Relaxed structures from a DFT study of interstitial Au in HfZrO4 (Cmmm)

They can include metastable forms and reference structures, such as a clean host or a free molecule. Learned potentials proposed many of the starting structures, and made any amorphous part.

A periodic cell (AuHf12O48Zr12, charge -2, atomic moments summing to 0.8 μB), relaxed in r2SCAN with forces of up to 0.27 eV/Å left:
73
Lattice="6.855 -6.8707 0 -6.855 -6.8707 0 0 0 -9.7154" pbc="T T T"
Hf -3.357 -10.281 -9.701
O -2.137 -6.856 -9.673
Hf -0.039 -6.882 -9.711
O 4.751 -6.932 -9.673
Hf 6.79 -6.88 -9.711
O -1.282 -3.467 -9.668
O -1.283 -10.284 -9.629
O 0.056 -12.418 -8.096
Zr 0.131 -10.301 -8.093
O -3.415 -8.958 -8.097
O 3.41 -9.016 -8.093
O 0.027 -8.193 -8.1
Zr 3.382 -6.884 -8.096
Zr -3.506 -6.849 -8.098
O 0.002 -5.544 -8.101
O -3.464 -4.775 -8.096
O 3.389 -4.772 -8.095
Zr 0.091 -3.456 -8.097
O 0.02 -1.34 -8.095
O -1.285 -10.284 -6.563
Hf -3.358 -10.277 -6.49
Hf -0.041 -6.883 -6.49
O 4.752 -6.93 -6.522
Hf 6.791 -6.876 -6.48
O -2.142 -6.844 -6.53
Hf -3.374 -3.453 -6.459
O -1.282 -3.472 -6.525
O 1.389 -10.257 -6.395
O -4.813 -6.919 -6.448
O 2.039 -6.942 -6.441
O 1.393 -3.431 -6.445
O 3.681 -4.787 -5.062
O -0.375 -8.159 -4.973
O -0.052 -12.412 -4.916
O 3.711 -9.081 -4.9
Zr -3.443 -7.002 -4.877
O 0.008 -5.513 -4.905
O -3.372 -4.841 -4.894
Zr 0.014 -3.362 -4.876
Zr -0.071 -10.267 -4.842
O -3.431 -9.068 -4.816
Zr 3.389 -6.876 -4.794
O -0.009 -1.298 -4.84
Au 1.687 -8.431 -3.291
Hf 0.006 -13.627 -3.239
O 1.383 -10.738 -3.222
O -1.382 -10.434 -3.237
O -4.773 -6.887 -3.24
O 4.841 -6.87 -3.239
O -2.125 -6.819 -3.236
Hf -0.137 -6.653 -3.245
O 2.403 -5.746 -3.232
Hf 3.348 -3.831 -3.236
Hf -3.326 -3.628 -3.232
O -1.278 -3.6 -3.238
O 1.337 -3.345 -3.239
O -3.428 -9.07 -1.659
Zr 3.393 -6.883 -1.688
O -0.057 -12.415 -1.557
Zr -0.068 -10.272 -1.629
O 3.706 -9.082 -1.577
Zr -3.451 -7.003 -1.604
O 0.006 -5.516 -1.579
O -3.368 -4.842 -1.575
Zr 0.014 -3.364 -1.602
O -0.007 -1.299 -1.638
O -0.325 -8.17 -1.52
O 3.687 -4.791 -1.412
O 1.39 -10.263 -0.076
O -4.815 -6.92 -0.031
O 2.043 -6.944 -0.045
Hf -3.375 -3.45 -0.011
O 1.393 -3.435 -0.033

A periodic cell (AuHf24O96Zr24, charge +3), relaxed in r2SCAN with forces of up to 0.11 eV/Å left:
145
Lattice="-13.71 0 0 -6.855 -6.8707 9.7154 -6.855 6.8707 9.7154" pbc="T T T"
Hf -13.671 -0.002 0.007
Zr -10.333 0.014 1.642
Zr -3.418 -0.049 1.648
O -15.811 -0.006 3.205
Hf -13.705 0.047 3.232
O -8.939 -0.004 3.225
O -4.773 -0.028 3.226
O -11.64 0.014 3.253
Hf -6.856 -0.041 3.265
Zr -13.714 -3.396 4.849
O -10.294 -2.098 4.839
O -13.721 -1.305 4.827
O -6.837 1.312 4.846
O -10.32 2.111 4.839
Zr -6.866 -3.451 4.877
O -17.146 -2.112 4.874
O -6.845 -1.33 4.871
Zr -10.274 -0.017 4.859
Zr -3.452 -0.006 4.88
O -13.664 1.361 4.894
O -3.446 2.099 4.859
Hf -10.299 -3.379 6.435
Hf -13.704 -0.056 6.45
Hf -10.166 3.334 6.412
O -15.074 3.398 6.424
O -5.518 -3.455 6.5
Hf -17.147 -3.444 6.492
O -15.055 -3.442 6.473
O -12.37 -3.438 6.474
O -8.215 -3.411 6.473
O -15.787 -0.02 6.453
O -11.629 -0.001 6.479
O -8.935 0.021 6.467
Hf -6.849 0.004 6.483
O -4.768 0.019 6.494
Hf -17.176 3.44 6.468
O -8.179 3.411 6.452
O -5.51 3.421 6.505
O -12.342 3.628 6.743
O -6.961 -5.562 8.085
O -13.721 -5.548 8.113
O -17.127 -4.762 8.101
O -10.213 -4.679 8.102
Zr -13.721 -3.421 8.096
Zr -6.883 -3.426 8.097
O -17.126 -2.115 8.098
O -10.295 -2.095 8.093
O -13.697 -1.339 8.099
O -6.864 -1.319 8.094
Zr -17.107 -0.007 8.096
Zr -10.27 -0.014 8.097
O -13.777 1.245 8.09
O -6.865 1.329 8.092
O -17.023 2.129 8.107
O -10.271 2.113 8.079
Zr -6.877 3.429 8.112
O -17.108 4.762 8.092
O -10.055 4.777 8.103
Au -11.997 5.153 8.096
O -13.938 5.529 8.089
O -6.884 5.546 8.1
Zr -14.053 3.193 8.164
O -11.651 6.678 9.448
O -15.813 -6.845 9.74
O -19.223 -3.451 9.7
O -15.056 -3.455 9.726
Hf -17.142 -3.437 9.71
O -12.362 -3.433 9.713
Hf -10.287 -3.378 9.742
O -8.204 -3.414 9.739
O -18.473 0.023 9.692
O -15.775 -0.023 9.72
O -11.621 0.004 9.719
O -8.936 0.009 9.72
Hf -6.844 0.011 9.701
O -12.418 3.242 9.71
O -19.245 3.442 9.705
O -8.219 3.399 9.732
Hf -17.206 3.458 9.731
Hf -13.826 -6.769 9.781
O -8.918 -6.831 9.766
Hf -13.692 -0.055 9.757
Hf -10.27 3.279 9.788
O -15.116 3.436 9.826
O -20.546 -5.533 11.333
O -10.327 -4.795 11.298
O -17.154 -4.746 11.347
Zr -20.54 -3.427 11.312
Zr -13.717 -3.418 11.334
O -17.146 -2.104 11.322
O -20.555 -1.322 11.318
Zr -17.125 0.017 11.314
Zr -10.277 -0.038 11.343
O -20.564 1.327 11.334
O -13.722 1.301 11.343
O -17.165 2.12 11.328
O -10.338 4.723 11.292
O -17.176 4.775 11.333
O -20.557 5.567 11.343
O -13.672 5.557 11.294
O -13.672 -5.545 11.353
O -10.269 -2.129 11.365
O -13.697 -1.337 11.353
O -10.258 2.081 11.388
Zr -20.569 3.442 11.359
Zr -13.66 3.426 11.372
Hf -17.135 -3.393 12.927
O -12.351 -3.448 12.94
Hf -20.564 -0.01 12.911
O -18.489 -0.003 12.928
O -15.795 -0.005 12.948
Hf -17.129 3.427 12.936
Hf -10.286 -3.481 12.96
O -21.89 -3.428 12.988
O -19.218 -3.406 12.965
O -15.052 -3.43 12.967
O -22.636 -0.033 12.957
Hf -13.717 0.01 12.971
O -11.622 -0.002 12.951
O -19.224 3.439 12.957
O -15.051 3.442 12.96
O -12.357 3.44 12.98
Hf -10.281 3.447 12.997
O -21.92 3.47 12.951
Zr -20.571 -3.386 14.544
Zr -17.185 0.011 14.535
Zr -10.278 -0.005 14.549
O -20.588 1.356 14.52
Zr -13.659 -3.448 14.55
O -17.175 -2.121 14.614
O -10.291 -2.13 14.564
O -20.507 -1.287 14.616
O -13.671 -1.338 14.575
O -13.681 1.317 14.58
O -17.123 2.135 14.564
O -10.283 2.11 14.574
O -15.73 0.002 16.083
Hf -20.577 0.157 16.119
O -22.628 0.038 16.176
Hf -13.641 -0.021 16.177
O -11.601 -0.006 16.203
O -18.428 0.195 16.198
Zr -16.799 0.244 17.743
Zr -23.97 0.008 17.796
O -25.337 0.014 19.403

A periodic cell (AuHf24O96Zr24, charge +1), relaxed in r2SCAN:
145
Lattice="-13.71 0 0 -6.855 -6.8707 9.7154 -6.855 6.8707 9.7154" pbc="T T T"
Zr -10.29 0.016 1.624
Zr -3.448 0.022 1.624
O -15.794 -0.01 3.236
Hf -13.719 -0.005 3.218
O -11.631 0.005 3.239
O -8.931 -0.037 3.227
O -4.774 -0.001 3.24
Hf -6.853 -0.045 3.252
O -10.289 -2.098 4.837
O -13.699 -1.342 4.837
Zr -10.277 -0.005 4.845
O -13.742 1.288 4.837
O -6.851 1.305 4.84
O -10.238 2.103 4.809
Zr -6.842 3.416 4.847
O -3.433 -2.103 4.867
O -6.846 -1.336 4.866
Zr -17.132 0.01 4.861
O -3.442 2.118 4.86
Zr -13.685 3.411 4.852
Hf -10.284 -3.386 6.44
Hf -13.704 -0.054 6.44
O -12.392 3.17 6.448
Hf -10.273 3.332 6.424
O -15.084 3.396 6.44
O -8.205 3.38 6.448
O -5.509 -3.452 6.482
Hf -17.14 -3.439 6.479
O -15.05 -3.446 6.469
O -12.359 -3.448 6.468
O -8.202 -3.412 6.467
O -15.787 -0.027 6.468
O -11.629 0.01 6.467
O -8.938 0.005 6.469
Hf -6.849 -0.002 6.479
O -4.771 0.013 6.482
Hf -17.178 3.443 6.473
O -5.526 3.424 6.494
Au -12.022 5.162 8.043
O -6.899 -5.557 8.095
O -13.715 -5.545 8.096
O -17.124 -4.757 8.095
O -10.187 -4.667 8.098
Zr -13.711 -3.433 8.094
Zr -6.864 -3.436 8.095
O -17.134 -2.115 8.093
O -10.301 -2.09 8.091
O -13.688 -1.35 8.091
O -6.854 -1.325 8.093
Zr -17.125 -0.004 8.095
Zr -10.277 -0.006 8.094
O -13.8 1.227 8.098
O -6.865 1.318 8.094
O -17.093 2.118 8.095
O -10.268 2.106 8.097
Zr -13.919 3.206 8.101
Zr -6.906 3.424 8.094
O -17.119 4.766 8.093
O -10.041 4.763 8.085
O -13.998 5.548 8.087
O -6.867 5.537 8.093
O -15.782 -6.817 9.742
O -11.59 -6.63 9.738
O -19.218 -3.451 9.707
Hf -17.139 -3.437 9.708
O -15.05 -3.441 9.719
O -12.359 -3.444 9.72
Hf -10.283 -3.378 9.748
O -8.201 -3.408 9.723
Hf -13.705 -0.063 9.748
O -18.481 0.013 9.707
O -15.788 -0.031 9.722
O -11.63 0.006 9.719
O -8.939 0.001 9.718
Hf -6.85 -0.003 9.708
O -12.397 3.19 9.738
O -19.238 3.424 9.694
Hf -17.182 3.445 9.715
O -8.21 3.39 9.736
Hf -20.516 6.857 9.714
Hf -13.71 -6.787 9.759
O -8.901 -6.842 9.752
Hf -10.281 3.348 9.759
O -15.087 3.397 9.753
O -20.545 -5.556 11.327
O -17.139 -4.744 11.347
O -10.248 -4.726 11.348
Zr -20.565 -3.45 11.329
Zr -13.711 -3.44 11.343
O -17.143 -2.103 11.322
O -20.555 -1.335 11.322
Zr -17.133 0.011 11.329
Zr -10.277 0 11.342
O -20.564 1.306 11.345
O -13.741 1.286 11.348
O -17.153 2.117 11.327
Zr -20.558 3.417 11.34
Zr -13.685 3.408 11.341
O -17.152 4.769 11.317
O -10.34 4.76 11.288
O -20.546 5.534 11.318
O -13.651 5.542 11.286
O -13.744 -5.548 11.371
O -10.288 -2.094 11.354
O -13.701 -1.345 11.354
O -10.243 2.109 11.37
O -19.214 -3.437 12.95
Hf -17.136 -3.394 12.934
O -12.356 -3.446 12.948
Hf -20.564 -0.044 12.934
O -18.486 -0.002 12.949
O -11.633 0.008 12.946
Hf -17.125 3.437 12.933
O -21.913 3.468 12.943
O -21.903 -3.429 12.954
O -15.056 -3.405 12.96
Hf -10.268 -3.433 12.969
O -22.644 -0.033 12.96
O -15.796 -0.01 12.954
Hf -13.722 -0.006 12.97
O -19.214 3.427 12.953
O -15.05 3.441 12.95
O -12.36 3.433 12.956
Hf -10.281 3.476 12.968
O -20.602 1.329 14.524
O -17.195 -2.115 14.619
O -10.295 -2.102 14.587
O -20.507 -1.324 14.619
O -13.691 -1.337 14.586
Zr -17.16 0.02 14.567
Zr -10.298 0.016 14.561
O -13.692 1.314 14.576
O -17.102 2.143 14.552
O -10.287 2.127 14.555
Zr -20.565 3.437 14.56
Zr -13.712 3.421 14.577
Hf -20.576 0.101 16.139
O -15.759 0.03 16.156
Hf -13.665 -0.013 16.189
O -11.608 0.007 16.212
O -22.641 0.065 16.157
O -18.447 0.259 16.166
Zr -23.932 0.006 17.809
Zr -16.926 0.221 17.815
O -25.315 0.007 19.407

A periodic cell (AuHf24O96Zr24, charge -1), relaxed in r2SCAN:
145
Lattice="-13.71 0 0 -6.855 -6.8707 9.7154 -6.855 6.8707 9.7154" pbc="T T T"
O -2.064 -0.003 0.074
Zr -10.302 0.013 1.633
Zr -3.469 0.01 1.616
O -8.954 -0.056 3.243
O -15.818 -0.002 3.235
Hf -13.742 0.015 3.232
Hf -6.874 -0.024 3.24
O -11.653 -0.02 3.255
O -4.795 -0.009 3.255
O -13.775 1.328 4.838
O -6.851 1.303 4.848
O -10.263 2.06 4.838
Zr -6.842 3.416 4.841
Zr -13.734 -3.361 4.855
O -10.332 -2.17 4.895
O -3.44 -2.115 4.87
O -13.754 -1.29 4.865
O -6.869 -1.335 4.868
Zr -10.309 -0.092 4.872
Zr -3.446 -0.008 4.869
O -3.448 2.106 4.868
Hf -10.377 -3.746 6.452
Hf -17.197 -3.453 6.48
O -15.09 -3.464 6.471
O -8.246 -3.476 6.462
O -5.559 -3.438 6.49
O -12.416 -3.33 6.478
O -15.814 0 6.486
Hf -13.735 0.049 6.478
O -11.662 0.007 6.478
O -8.952 -0.012 6.475
Hf -6.871 -0.006 6.478
O -4.788 -0.008 6.492
O -12.403 3.19 6.463
Hf -10.214 3.342 6.451
O -8.176 3.338 6.454
Hf -17.178 3.434 6.479
O -15.094 3.419 6.465
O -5.526 3.425 6.495
O -6.898 -5.562 8.111
O -13.751 -5.521 8.102
O -17.156 -4.767 8.096
Zr -13.75 -3.38 8.094
Zr -6.963 -3.448 8.096
O -17.143 -2.119 8.092
O -10.335 -2.143 8.058
O -13.762 -1.3 8.096
O -6.885 -1.332 8.089
Zr -10.303 -0.073 8.088
Zr -17.153 -0.014 8.122
O -13.794 1.309 8.13
O -6.867 1.309 8.104
O -17.139 2.102 8.091
O -10.275 2.069 8.099
Zr -13.83 3.4 8.116
Zr -6.902 3.428 8.114
O -17.139 4.751 8.101
O -6.858 5.53 8.108
O -9.998 4.689 8.159
O -14.014 5.528 8.178
O -9.96 -4.682 8.302
O -12.368 3.465 9.647
Hf -13.72 -6.867 9.712
O -15.817 -6.812 9.745
O -11.631 -6.826 9.695
O -19.234 -3.451 9.684
Hf -17.161 -3.439 9.716
O -15.071 -3.425 9.726
O -12.365 -3.437 9.69
Hf -10.277 -3.322 9.743
O -18.508 -0.013 9.722
Hf -13.747 -0.011 9.741
O -11.662 -0.021 9.708
O -8.96 -0.035 9.724
Hf -6.873 -0.013 9.711
O -19.228 3.424 9.701
Hf -17.154 3.408 9.722
Hf -10.27 3.421 9.696
O -18.499 6.867 9.716
Hf -6.865 6.855 9.727
O -8.18 -3.312 9.794
O -15.826 -0.013 9.758
O -15.072 3.363 9.765
O -8.183 3.364 9.77
O -13.726 -5.559 11.347
O -20.546 -5.545 11.335
O -17.166 -4.764 11.324
O -10.308 -4.741 11.338
Zr -13.699 -3.454 11.326
Zr -20.513 -3.433 11.334
O -17.176 -2.121 11.335
O -20.554 -1.32 11.349
O -13.729 -1.337 11.344
Zr -10.32 0.027 11.332
O -20.571 1.313 11.332
O -13.712 1.318 11.35
O -17.187 2.109 11.336
Zr -20.534 3.42 11.349
Zr -13.645 3.437 11.335
O -17.152 4.779 11.274
O -10.323 4.755 11.33
O -20.558 5.539 11.344
O -13.68 5.549 11.312
O -10.297 -2.079 11.403
Zr -17.178 -0.003 11.39
O -10.312 2.112 11.355
O -21.912 -3.471 12.933
O -15.034 -3.48 12.931
O -12.36 -3.449 12.949
Hf -20.608 -0.015 12.943
O -11.675 -0.002 12.946
O -21.921 3.458 12.943
Hf -17.11 3.496 12.936
O -15.025 3.541 12.887
Hf -10.276 -3.456 12.957
O -19.216 -3.407 13
Hf -17.12 -3.443 12.966
O -22.694 0.036 12.952
O -18.526 -0.023 13.019
O -15.826 -0.037 12.97
Hf -13.777 -0.016 12.966
O -19.216 3.442 12.984
O -12.368 3.426 12.978
Hf -10.29 3.449 12.952
O -16.864 2.115 14.346
O -16.988 -2.167 14.521
O -20.748 -1.3 14.547
Zr -10.366 -0.003 14.546
O -20.594 1.367 14.535
Zr -20.607 -3.416 14.567
O -10.305 -2.114 14.58
O -13.692 -1.345 14.578
O -13.722 1.31 14.571
O -10.319 2.111 14.571
Zr -13.774 3.425 14.578
Zr -17.205 0.025 14.662
O -15.748 -0.068 16.187
O -22.72 0.036 16.176
Hf -13.71 -0.015 16.195
O -11.644 -0.007 16.213
Hf -20.749 0.195 16.151
O -18.08 1.204 16.192
Au -18.772 -1.392 16.656
Zr -24.011 -0.014 17.845
Zr -17.04 0.157 17.82

A periodic cell (AuHf24O96Zr24, charge -3), relaxed in r2SCAN with forces of up to 0.19 eV/Å left:
145
Lattice="-13.71 0 0 -6.855 -6.8707 9.7154 -6.855 6.8707 9.7154" pbc="T T T"
Zr -10.318 -0.011 1.628
Zr -3.459 -0.026 1.564
O -8.943 -0.082 3.229
O -15.812 -0.024 3.206
Hf -13.736 0.016 3.244
Hf -6.858 -0.032 3.239
O -4.78 -0.044 3.24
O -11.646 -0.034 3.268
Zr -3.419 -0.031 4.845
O -13.771 1.336 4.811
O -10.179 2.016 4.819
Zr -6.83 3.42 4.838
Zr -13.72 -3.368 4.862
O -10.294 -2.201 4.897
O -17.127 -2.134 4.862
O -6.864 -1.351 4.87
O -13.742 -1.287 4.874
Zr -10.277 -0.128 4.869
O -6.834 1.293 4.851
O -3.443 2.078 4.855
Hf -10.364 -3.845 6.478
Hf -17.17 -3.464 6.477
O -15.074 -3.451 6.476
O -8.227 -3.536 6.476
O -12.387 -3.357 6.476
O -5.536 -3.44 6.476
O -15.793 0 6.477
O -11.632 -0.034 6.477
O -8.925 -0.041 6.476
Hf -6.844 -0.011 6.476
O -4.767 -0.035 6.476
Hf -13.704 0.135 6.477
O -12.25 2.89 6.485
O -15.088 3.313 6.476
Hf -10.162 3.282 6.48
O -8.118 3.325 6.476
Hf -17.133 3.4 6.476
O -5.49 3.413 6.476
Zr -13.683 3.522 8.025
O -6.836 -5.567 8.117
O -13.74 -5.506 8.095
O -17.159 -4.775 8.09
Zr -6.91 -3.457 8.097
Zr -13.721 -3.369 8.091
O -10.294 -2.202 8.056
O -17.127 -2.134 8.091
O -6.865 -1.35 8.081
O -13.742 -1.288 8.079
Zr -10.276 -0.128 8.084
Zr -17.13 -0.03 8.109
O -13.776 1.335 8.143
O -6.833 1.293 8.1
O -10.173 2.015 8.136
O -17.153 2.078 8.097
Zr -6.829 3.421 8.114
O -17.126 4.739 8.091
O -6.831 5.521 8.093
O -9.99 4.655 8.179
O -10.024 -4.791 8.304
O -14.084 5.594 8.278
Hf -13.749 -6.834 9.72
Hf -17.137 -3.453 9.721
O -19.213 -3.445 9.701
O -15.047 -3.437 9.724
O -12.345 -3.448 9.68
Hf -10.24 -3.402 9.719
O -8.944 -0.082 9.725
O -18.491 -0.045 9.712
O -15.814 -0.026 9.748
Hf -13.738 0.015 9.709
O -11.648 -0.033 9.681
Hf -6.86 -0.03 9.712
O -19.185 3.427 9.713
Hf -17.087 3.394 9.715
O -15.037 3.391 9.725
Hf -10.229 3.391 9.7
O -12.314 3.483 9.65
O -18.51 6.83 9.72
O -11.665 6.82 9.663
O -8.935 6.806 9.736
Hf -6.899 6.848 9.72
O -15.852 -6.764 9.759
O -8.157 -3.363 9.786
O -8.136 3.368 9.761
O -20.54 -5.55 11.328
O -17.164 -4.786 11.313
O -10.298 -4.782 11.339
Zr -13.654 -3.44 11.328
O -17.14 -2.143 11.328
O -20.547 -1.32 11.343
O -13.696 -1.336 11.324
Zr -10.325 -0.011 11.324
O -20.557 1.326 11.284
O -13.683 1.321 11.34
O -17.153 2.088 11.33
Zr -20.508 3.43 11.34
Zr -13.648 3.444 11.286
O -10.284 4.729 11.342
O -17.131 4.754 11.283
O -20.553 5.535 11.345
O -13.693 5.552 11.322
O -13.703 -5.545 11.384
Zr -20.503 -3.428 11.381
O -10.278 -2.116 11.386
Zr -17.171 -0.026 11.391
O -10.312 2.086 11.354
O -21.894 -3.478 12.941
O -14.992 -3.504 12.908
O -15.791 -0.064 12.932
Hf -20.607 0.032 12.944
Hf -13.754 -0.022 12.95
O -22.709 0.116 12.901
O -21.901 3.432 12.945
Hf -10.281 3.416 12.949
Hf -17.094 3.469 12.949
O -15.012 3.505 12.883
Hf -17.084 -3.482 12.972
Hf -10.234 -3.477 12.953
O -19.172 -3.386 13.019
O -12.331 -3.443 12.955
O -18.523 -0.055 13.004
O -11.655 -0.041 12.952
O -19.199 3.424 12.988
O -12.357 3.427 12.967
O -20.972 -1.27 14.388
O -16.883 2.08 14.366
O -16.848 -2.215 14.489
Zr -10.315 -0.029 14.535
Zr -20.544 -3.347 14.64
O -23.981 -2.132 14.576
O -13.689 -1.35 14.575
O -13.692 1.304 14.552
O -20.594 1.365 14.571
O -10.303 2.096 14.579
Zr -13.765 3.413 14.57
Zr -17.174 -0.032 14.659
Au -18.89 -1.606 16.178
O -22.73 0.016 16.196
O -15.707 0.001 16.193
Hf -13.699 -0.008 16.192
O -11.626 -0.012 16.189
Hf -20.761 0.122 16.188
O -18.149 1.098 16.194
Zr -17.168 -0.033 17.726
Zr -24.036 -0.027 17.847

A periodic cell (AuHf24O96Zr24, charge -2, atomic moments summing to 0.8 μB), relaxed in r2SCAN:
145
Lattice="-13.71 0 0 -6.855 -6.8707 9.7154 -6.855 6.8707 9.7154" pbc="T T T"
Zr -3.539 0.014 1.618
Zr -10.585 0.153 1.62
O -15.835 0.046 3.215
Hf -13.79 0.018 3.242
Hf -6.867 0.075 3.248
O -11.69 0.022 3.318
O -4.775 0.09 3.294
O -8.939 0.248 3.292
O -17.1 -2.09 4.846
O -10.255 -2.097 4.812
O -13.741 -1.328 4.831
O -6.899 -1.318 4.803
Zr -17.123 0.028 4.872
Zr -10.242 0.017 4.851
O -13.746 1.327 4.867
O -6.804 1.333 4.896
O -17.127 2.138 4.879
O -10.315 2.144 4.872
Zr -6.822 3.439 4.866
Hf -10.286 -3.403 6.445
O -12.356 3.449 6.448
O -8.222 3.433 6.416
Hf -17.154 -3.41 6.478
O -15.076 -3.437 6.537
O -12.367 -3.385 6.468
O -8.199 -3.398 6.485
O -5.501 -3.419 6.502
O -15.776 0.005 6.485
Hf -13.685 -0.022 6.467
O -11.614 -0.005 6.476
O -8.932 -0.02 6.476
Hf -6.851 -0.047 6.475
O -4.771 -0.026 6.477
Hf -17.142 3.467 6.504
O -15.054 3.47 6.468
Hf -10.299 3.461 6.473
O -5.513 3.484 6.484
O -6.94 1.293 8.039
O -13.653 -5.538 8.055
O -6.889 -5.543 8.086
O -17.173 -4.727 8.077
O -10.272 -4.732 8.07
Zr -13.676 -3.431 8.085
Zr -6.858 -3.427 8.087
O -17.129 -2.088 8.094
O -10.273 -2.094 8.103
O -13.704 -1.326 8.099
O -6.846 -1.321 8.118
Zr -17.125 0.037 8.096
Zr -10.276 0.013 8.094
O -13.63 1.287 8.053
O -17.137 2.11 8.058
O -10.238 2.131 8.095
Zr -13.704 3.416 8.119
Zr -6.952 3.417 8.095
O -17.115 4.772 8.136
O -10.247 4.781 8.105
O -6.886 5.544 8.121
O -13.753 5.552 8.151
O -19.239 3.15 9.493
O -15.032 3.126 9.571
Hf -6.934 -6.851 9.71
Hf -13.722 -6.791 9.704
O -11.629 -6.78 9.659
O -8.98 -6.824 9.737
O -15.79 -6.604 9.653
O -19.211 -3.415 9.711
Hf -17.12 -3.409 9.691
O -15.045 -3.425 9.709
O -12.35 -3.424 9.72
Hf -10.269 -3.428 9.707
O -8.195 -3.441 9.728
O -18.476 0.007 9.704
O -15.777 -0.01 9.71
Hf -13.706 0.019 9.698
O -11.617 -0.003 9.71
O -8.93 0.018 9.724
Hf -20.559 0.064 9.717
O -12.316 3.434 9.688
Hf -10.217 3.453 9.725
Hf -17.184 3.429 9.753
O -8.156 3.475 9.768
O -20.516 -5.53 11.334
O -13.684 -5.5 11.335
O -17.166 -4.695 11.334
O -10.297 -4.743 11.333
Zr -20.536 -3.392 11.334
Zr -13.707 -3.396 11.333
O -17.127 -2.104 11.332
O -10.27 -2.103 11.333
O -20.564 -1.291 11.333
O -13.699 -1.311 11.333
Zr -17.136 -0.007 11.333
Zr -10.285 0.011 11.334
O -13.652 1.286 11.335
O -20.511 1.353 11.335
O -17.108 2.053 11.333
O -10.276 2.124 11.334
Zr -13.64 3.366 11.335
Zr -20.226 3.519 11.336
O -18.299 4.405 11.338
O -10.298 4.787 11.334
Au -15.724 5.068 11.311
O -20.653 5.594 11.333
O -13.404 5.63 11.336
O -21.906 -3.44 12.937
O -12.351 -3.423 12.948
O -22.639 0.016 12.943
Hf -17.177 3.433 12.909
O -21.863 3.475 12.899
Hf -10.216 3.454 12.942
O -19.211 -3.416 12.957
Hf -17.121 -3.405 12.975
O -15.046 -3.424 12.957
Hf -10.27 -3.427 12.958
O -18.475 0.006 12.964
O -15.777 -0.011 12.956
Hf -13.705 0.015 12.97
O -11.616 -0.004 12.958
Hf -20.559 0.061 12.951
O -12.315 3.432 12.982
O -15.031 3.135 13.091
O -19.235 3.148 13.178
Zr -13.706 3.417 14.549
Zr -20.571 -3.429 14.579
O -23.982 -2.095 14.563
O -17.129 -2.087 14.573
O -20.556 -1.323 14.55
O -13.703 -1.327 14.571
Zr -23.984 0.014 14.574
Zr -17.124 0.039 14.57
O -20.652 1.291 14.629
O -13.635 1.288 14.613
O -23.945 2.131 14.571
O -17.134 2.113 14.606
Zr -20.66 3.414 14.573
O -22.641 -0.022 16.193
Hf -20.56 -0.049 16.193
O -18.48 -0.025 16.188
O -15.776 0.006 16.183
Hf -13.684 -0.02 16.2
O -11.613 -0.002 16.189
Zr -23.951 0.015 17.817
Zr -17.123 0.028 17.795
O -25.399 0.021 19.352
